{"compound": "InHfNbN₄", "space_group": "Ima2, orthorhombic", "method": "HSE06", "calculated band gap Eg [eV]": 1.82}
{"compound": "KTlCl₂", "space_group": "P4/mmm, tetragonal", "method": "HSE06", "calculated band gap Eg [eV]": 3.38}
{"compound": "Ca7Mg5Te4O24", "space_group": "R3", "method": "an optimally tuned hybrid with spin-orbit coupling", "calculated band gap Eg [eV]": 5.81}
{"compound": "Ba₂NbSbO₆", "space_group": "R3, rhombohedral", "method": "HSE06", "calculated band gap Eg [eV]": 3.27}
{"compound": "gallium antimonate", "space_group": "P2₁/c, monoclinic", "method": "HSE06", "calculated band gap Eg [eV]": 3.16}
{"compound": "Ba₂CaSb₂", "space_group": "P3̄m1, trigonal", "method": "HSE06", "calculated band gap Eg [eV]": 0.74}
{"compound": "aluminum orthophosphate", "space_group": "C222₁, orthorhombic", "lab value": "AlPO4 (phase not stated): optical gap = 8.1 eV", "method": "HSE06", "calculated band gap Eg [eV]": 7.58}
{"compound": "TaPt₃", "space_group": "Pmmn, orthorhombic", "method": "r²SCAN", "calculated band gap Eg [eV]": 0.00}
{"compound": "NaBaHI", "space_group": "P4/nmm, tetragonal", "method": "r2SCAN+rVV10", "calculated band gap Eg [eV]": 0.00}
{"compound": "Tl₂SnSeS", "space_group": "R3m, rhombohedral", "method": "r2SCAN+rVV10", "calculated band gap Eg [eV]": 0.00}
{"compound": "CaBe₂N₂", "space_group": "I4/mcm, tetragonal", "method": "r²SCAN", "calculated band gap Eg [eV]": 2.91}
{"compound": "Hg₃Ge₃Si₅O₁₇", "space_group": "P1, triclinic", "method": "HSE06", "calculated band gap Eg [eV]": 2.12}
{"compound": "Rb2B2Se7", "space_group": "C2/c", "method": "GW (G₀W₀@r2SCAN)", "calculated band gap Eg [eV]": 3.55}
{"compound": "RaGe₂Br₆", "space_group": "P4/mmm, tetragonal", "method": "HSE06", "calculated band gap Eg [eV]": 1.22}
{"compound": "MgMoAs₂", "space_group": "P6₃/mmc, hexagonal", "method": "HSE06 with spin-orbit coupling", "calculated band gap Eg [eV]": 0.37}
{"compound": "Sc2ZrS4", "space_group": "Cmmm", "method": "GGA-PBEsol", "calculated band gap Eg [eV]": 0.00}
{"compound": "magnesium boronitride", "space_group": "P6̄m2, hexagonal", "method": "HSE06", "calculated band gap Eg [eV]": 2.55}
{"compound": "Ra₂MgCl₆", "space_group": "I4/m, tetragonal", "method": "r2SCAN+rVV10", "calculated band gap Eg [eV]": 5.20}
{"compound": "SrB₂C₆", "space_group": "Fmm2, orthorhombic", "method": "r²SCAN", "calculated band gap Eg [eV]": 0.00}
{"compound": "HfTaNb4", "space_group": "P-3m1", "method": "r²SCAN", "calculated band gap Eg [eV]": 0.00}
{"compound": "arsenic(III) fluoride", "space_group": "Pna2₁, orthorhombic", "method": "GW (G₀W₀@r2SCAN)", "calculated band gap Eg [eV]": 9.84}
{"compound": "LiRh₂Pb", "space_group": "Fm3̄m, cubic", "method": "GGA-PBEsol", "calculated band gap Eg [eV]": 0.00}
{"compound": "cubic vacancy-ordered double perovskite rubidium hexaiodotellurate(IV)", "lab value": "Rb2TeI6 (P4/mnc): optical gap = 1.46 eV (300 K, diffuse reflectance)", "method": "DD-RSH-CAM with spin-orbit coupling", "calculated band gap Eg [eV]": 2.03}
{"compound": "c-sodium tetrathiophosphate", "lab value": "Na3PS4 (P-421c): band gap = 4.05 eV (powder, UV-vis diffuse reflectance)", "method": "HSE06", "calculated band gap Eg [eV]": 3.24}
{"compound": "silver orthosilicate", "space_group": "P4₂/n, tetragonal", "method": "G0W0 with spin-orbit coupling", "calculated band gap Eg [eV]": 2.00}
{"compound": "strontium diazide", "space_group": "Fddd, orthorhombic", "method": "HSE06", "calculated band gap Eg [eV]": 4.96}
{"compound": "Zn₂GaSbO₆", "space_group": "R3, rhombohedral", "method": "HSE06", "calculated band gap Eg [eV]": 3.79}
{"compound": "LiAlBr4", "space_group": "Cmcm", "method": "LDA", "calculated band gap Eg [eV]": 3.74}
{"compound": "Co₈S₉Cl₆₀", "space_group": "P2, monoclinic", "method": "r²SCAN", "calculated band gap Eg [eV]": 1.71}
{"compound": "tin(II) selenide", "space_group": "R3̄m, rhombohedral", "lab value": "SnSe (Pnma): band gap = 0.9 eV (approximate)", "method": "HSE06+D3", "calculated band gap Eg [eV]": 0.00}
{"compound": "RbTaCl6", "space_group": "F-43m", "method": "HSE06", "calculated band gap Eg [eV]": 3.85}
{"compound": "Hg2IBr", "space_group": "I4mm", "method": "HSE06", "calculated band gap Eg [eV]": 2.25}